| Crystal | Symmetry | System | Theory | Remark | Result | measured |
|---|---|---|---|---|---|---|
| Mo8Cr | I4/mmm | (100) surface, 9.3 Å film | HSE06 | - | WF 3.94 eV | - |
| trigonal LiSrZnF₆ | No. 149 | neutral Liᵢ, supercell size: 27 atoms | r2SCAN | - | density of electronic states g(E) within roughly 0.4 eV on either side of the Fermi level 0.580 states/eV per atom | - |
| orthorhombic CdTe (cadmium(II) telluride) | No. 62 | (001) surface, 15.3 Å thick | MGGAC | - | E_vac − E_CBM 3.77 eV | CdTe (cubic, F-43m): electron affinity 4.28 eV |
| wurtzite ZnTe | P63mc | Be substituting for Zn, 1 in 18 | HSE06 | - | computed max. energy gap near E_F 2.438 eV; computed ε(lowest unoccupied) − ε(highest occupied) 2.438 eV | ZnTe (P63mc): band gap 2.3 eV (nanostructure, micro-photoluminescence of single nanowires at room temperature) |
| monoclinic Al₂B₅N₇ | No. 8 | neutral V_B (site 1 of 3), supercell size: 42 atoms | r2SCAN+rVV10 | - | net spin magnetisation per cell 2.999 Bohr magnetons; highest spin moment of any atom 0.693 Bohr magnetons | - |
| rhombohedral BaSrPtZn | No. 160 | - | HSE06 | - | density of electronic states g(E) within roughly 0.4 eV on either side of the Fermi level 0.587 states/eV per atom | - |
| tetragonal BaZn₂GeSi | No. 107 | neutral V_Ge, supercell size: 25 atoms | TM | - | density of electronic states g(E) within roughly 0.4 eV on either side of the Fermi level 0.261 states/eV per atom | - |
| Sc4Sb3Se | Cmmm | neutral H interstitial, 32-atom cell | r2SCAN | - | density of electronic states g(E) within roughly 0.4 eV on either side of the Fermi level 0.294 states/eV per atom | - |
| trigonal Ti₂Si | No. 157 | neutral V_Si (site 2 of 2), supercell size: 27 atoms | PBEsol | - | density of electronic states g(E) within roughly 0.4 eV on either side of the Fermi level 0.851 states/eV per atom | - |
| monoclinic TaV₅C₄(100) slab | No. 12 | 12.3 Å thick | HSE06 | doubtful: it includes the strain energy of another functional's geometry | E_surf 2.62 J m-2 | - |
| tetragonal Fe₃Al₅(110) slab | No. 123 | 4.1 Å thick | HSE06 | - | density of electronic states g(E) within roughly 0.2 eV on either side of the Fermi level 0.256 states/eV per atom; spin polarization P close to the Fermi level -10.18 %; highest spin moment of any atom 2.835 Bohr magnetons | - |
| monoclinic Cd₂Zn₃SSe₄(100) slab | No. 5 | 9.1 Å thick | HISS | doubtful: it includes the strain energy of another functional's geometry | E_surf 0.77 J m-2 | - |
| trigonal BeCdHgS₃ | No. 156 | neutral V_Hg, supercell size: 24 atoms | r2SCAN | - | mean radial displacement of the defect's first coordination shell (positive outward) -0.234 Å; maximum host-atom displacement 0.263 Å | - |
| tetragonal MgBeGe₂P₄ | No. 82 | - | r2SCAN | - | V/N 19.7 A^3/atom | - |
| rhombohedral Cd₄HgS₄Se | No. 160 | - | Stillinger-Weber (force field) | without LO-TO splitting | highest optical phonon frequency at Γ 374 cm⁻¹ | - |
| tetragonal Mg₂Co₂Ge | No. 127 | - | r2SCAN | - | unit-cell parameter a 5.904 Å; c 4.218 Å | - |
| trigonal Nb₃WCN₃ | No. 156 | - | PBEsol | without LO-TO splitting | highest optical phonon frequency at Γ 711 cm⁻¹ | - |
| Hf2NiZnN | P4/nmm | - | HSE12 | - | density of electronic states g(E) within roughly 0.2 eV on either side of the Fermi level 0.304 states/eV per atom | - |
| tetragonal Ti₃Ag₄ | No. 139 | neutral V_Ag (next to 9 Ag and 5 Ti), supercell size: 35 atoms | r2SCAN | - | density of electronic states g(E) within roughly 0.4 eV on either side of the Fermi level 0.589 states/eV per atom; spin polarization P close to the Fermi level 4.42 %; net spin magnetisation per cell 4.391 Bohr magnetons; highest spin moment of any atom 0.878 Bohr magnetons | - |
| orthorhombic BaAu₂SnS₄ | No. 23 | - | PET-OMat-S (machine-learned potential) | - | E_f -0.76 eV atom⁻¹ | - |
| Ta2Ni3 | P4/nmm | (110) surface, 4.4 Å film | HSE06 | - | computed E_g 0.00 eV | - |
| tetragonal Hf₂TiO₆(001) slab | No. 136 | 4.7 Å thick | PBEsol | - | E_vac − E_CBM 2.04 eV | - |
| tetragonal TaMoN | No. 129 | Hf_Mo, 1/8 substitution | mBEEF | - | density of electronic states g(E) within roughly 0.4 eV on either side of the Fermi level 0.311 states/eV per atom | - |
| tetragonal Mg₅RhCu₄ | No. 123 | - | vdW-DF2 | - | density of electronic states g(E) within roughly 0.4 eV on either side of the Fermi level 0.319 states/eV per atom | - |
| rhombohedral Mg₄PtSn | No. 166 | In_Mg (10-fold site), In doping level: 6.25% | HSE06 | doubtful: the k-mesh, or the interpolation on it, may be too coarse | density of electronic states g(E) within roughly 0.4 eV on either side of the Fermi level 0.303 states/eV per atom | - |
| AcAt3 | P63/m | - | HSE06 | - | unit-cell parameter a 9.282 Å; c 4.963 Å; theoretical density 7.685 g/cm^3; ⟨d_NN⟩ 3.499 Å; minimum interatomic distance 3.499 Å | - |
| SrH2PbO2Br2 | Cm | - | r2SCAN | - | computed minimum direct band gap 3.709 eV | - |
| cubic Sr₂FeRuO₆ | No. 225 | - | HSE06 | - | net magnetization 0.80 μ_B/atom | - |
| Fe5Pt2PdNi2 | Pmmm | (110) surface, 8.5 Å film | PET-OMat-S (machine-learned potential) | - | E_surf 1.80 J m-2 | - |
| tetragonal Ca₃Pt₄Ga₄ | No. 121 | neutral V_Ca (site 1 of 2), supercell size: 33 atoms | vdW-DF3-opt2 | - | density of electronic states g(E) within roughly 0.4 eV on either side of the Fermi level 0.399 states/eV per atom | - |
| SrPdRuGe2 | I-4m2 | neutral Ge vacancy, 25-atom cell, from the pure elements | r2SCAN-L | doubtful: it includes the strain energy of another functional's geometry | defect formation energy 2.44 eV | - |
| cubic NiAgAl₂ | No. 225 | - | WC | doubtful: it includes the strain energy of another functional's geometry | excess enthalpy over a mechanical mixture of Pm3̄m NiAl and Pm3̄m AgAl 42.26 meV/atom | - |